DFT results

## (110)-oriented tetragonal TaMoN surface (space group P4/nmm, no. 129), 4.3 Å slab
HSE12s results
calculated bandgap energy: 0.00 eV

## CoPt3Ni3, (010) film, about 7 Å thick (on the ordered crystal's own axes), with Ru for the outermost Pt
HSEsol results
calculated bandgap energy: 0.00 eV

## NiNbGe2 (space group P4/nmm)
HSE06 hybrid DFT results
calculated bandgap energy: 0.00 eV

## MgYAuCu, (110) film, about 7 Å thick, with Pd for the outermost Au
HISS+SOC results
calculated bandgap energy: 0.00 eV

## orthorhombic ordered Zn<sub>0.5</sub>Cd<sub>0.5</sub>As<sub>2</sub> (space group F222, no. 22)
r2SCAN meta-GGA results
calculated bandgap energy: 0.71 eV

## tetragonal MgVGe (space group P4/nmm, no. 129)
HSE06 hybrid DFT results
calculated bandgap energy: 0.00 eV

## (10-10)-oriented hexagonal Zr<sub>3</sub>Ru<sub>2</sub>NiGa<sub>3</sub> surface (space group P-62m, no. 189), 12.3 Å slab
HSE06 hybrid DFT results
calculated bandgap energy: 0.00 eV

## (010)-oriented orthorhombic RbAgH<sub>2</sub>Br<sub>4</sub> surface (space group I222, no. 23), 4.0 Å slab
TASK results
calculated bandgap energy: 5.17 eV

## orthorhombic RuPN (space group Pmn2<sub>1</sub>, no. 31)
PBEsol+DMFT results
calculated bandgap energy: 0.00 eV

## (001)-oriented tetragonal ZrNbSn surface (space group I4/mmm, no. 139), 15.4 Å slab
HSE06 hybrid DFT results
calculated bandgap energy: 0.00 eV

## (100)-oriented tetragonal TiTa<sub>8</sub> surface (space group I4/mmm, no. 139), 4.9 Å slab
HSEsol results
calculated bandgap energy: 0.00 eV

## PbCd2HgSe4 (space group I-42m)
HSE06 hybrid DFT results
calculated bandgap energy: 1.75 eV

## Pd2Ga2Al (space group P-3m1)
HSE06 hybrid DFT results
calculated bandgap energy: 0.00 eV

## (010)-oriented orthorhombic TaAu<sub>5</sub> surface (space group Amm2, no. 38), 8.4 Å slab
BEEF-vdW results
calculated bandgap energy: 0.00 eV

## tetragonal NbS<sub>2</sub> (space group P4<sub>2</sub>/mnm, no. 136)
HSE06 hybrid DFT results
calculated bandgap energy: 0.00 eV
experiment: NbS2 (P63/mmc): band gap = 0 eV (a metal, no gap)

## Ca4CuAg3Te4F4 (space group I-42m)
HSE06 hybrid DFT results
calculated bandgap energy: 2.29 eV

## monoclinic Ta<sub>2</sub>TiNb<sub>3</sub>Pt<sub>2</sub> (space group C2, no. 5)
vdW-DF-C09 results
calculated bandgap energy: 0.00 eV

## rhombohedral Mg<sub>4</sub>Pt<sub>2</sub>Ag (space group R-3m, no. 166)
HSEsol results
calculated bandgap energy: 0.00 eV

## tetragonal MgScNO (space group P4/mmm, no. 123)
HISS results
calculated bandgap energy: 2.65 eV

## Pb3Sn2S3Se2 (space group I4mm), (110) surface, 11.8 Å film
HISS results
calculated bandgap energy: 1.92 eV

## orthorhombic InVO<sub>4</sub>
DD-r2SCANH results
calculated bandgap energy: 5.67 eV

## (001)-oriented cubic Sb<sub>5</sub>Se<sub>8</sub> surface (space group F-43m, no. 216), 11.7 Å slab
TM results
calculated bandgap energy: 0.00 eV

## AgCu5Zn4 (space group P4/mmm), (101) surface, 11.4 Å film
HSE12s results
calculated bandgap energy: 0.00 eV

## tetragonal Fe<sub>5</sub>Ir<sub>4</sub> (space group I4/mmm, no. 139)
GGA-PBEsol results
remark: not the ground state
calculated bandgap energy: 0.00 eV